Computed values

* zircon-type dysprosium vanadate: SCAN stiffness matrix element C33 330 GPa, stiffness matrix element C44 48.3 GPa, stiffness matrix element C66 18.4 GPa [expt.: C66 = 15 GPa]
* laurite (ruthenium disulfide): r2SCAN-L atomic volume 15.1 Å³/atom [expt.: volume = 14.72 Å³/atom (diffraction)]
* half-Heusler CoHfSb: B3LYP computed minimum direct band gap 2.81 eV
* beta-ruthenium tetraphosphide: MS2 a 4.721 angstrom, b 7.160 angstrom, cell length c 7.524 angstrom, angle between the b and c axes 111.14 degrees, interaxial angle β 90.42 degrees, lattice angle γ 100.37 degrees [expt.: a = 4.713 Å (diffraction, on the paper's own axes)]
* Si2ON2 [Cmc21]: r2SCAN, at 300 K with vibrations atomic volume 12.0 Å³/atom [expt.: volume = 11.82 Å³/atom (diffraction)]
* GdK3F6 [P2_1/c, monoclinic]: rVV10 total magnetic moment per atom 0.70 μB per atom
* rock salt lanthanum nitride [Fm-3m, cubic]: hybrid DFT (HSE06) E_f -1.36 eV atom⁻¹ [expt.: formation enthalpy = -301.7 kJ/mol, or -1.5633 eV/atom (298 K)]
* AlB2-type titanium diboride [P6/mmm, hexagonal]: optB88-vdW atomic volume 8.6 Å³/atom [expt.: volume = 8.59 Å³/atom (diffraction)]
* L12 Mn3Ir [Pm-3m]: revPBE atomic volume 12.8 Å³/atom
* perovskite samarium chromite: HSEsol (remark: 4f levels left out) computed minimum direct band gap 4.36 eV
* A15 niobium-germanium: optB88-vdW longitudinal elastic wave velocity 5.43 km/s, transverse sound velocity v_t 2.56 km/s, T_Debye 332 K [expt.: longitudinal speed of sound = 5.78 km/s (300 K), transverse speed of sound = 2.9 km/s (300 K), Debye temperature = 302 K]
* lithium thiogallate [Pna2_1, orthorhombic]: vdW-DF-cx atomic volume 20.1 Å³/atom [expt.: volume = 19.90 Å³/atom (diffraction)]